Li2Pt3P [P4132]
functional: r2SCAN
volume: 15 Å³/atom

CaNi2F6 [P-31m]
functional: r2SCAN+U
calculated band gap: 5.3 eV

SrPt2Si [R-3m]
functional: r2SCAN
energy of formation: -0.9 eV/atom

CsTlSn2S3 [C2]
functional: DD-r2SCANH with spin-orbit coupling
calculated band gap: 2.2 eV

vanadium dioxide [P4/nmm]
functional: r2SCAN+D4
bulk modulus: 111 GPa
experiment: VO2 (monoclinic M1, P21/c): bulk modulus 213 GPa (300 K, high-pressure powder XRD)

Bi2HfTiO7 [Imma]
functional: r2SCAN
calculated Kane energy of the transition across the least direct gap: 0.12 eV

ZnPt3O7 [R-3]
functional: HSE06
calculated least direct gap: 3.20 eV

ZnGaAlGeN4 [Pc]
functional: HSE06
volume: 11 Å³/atom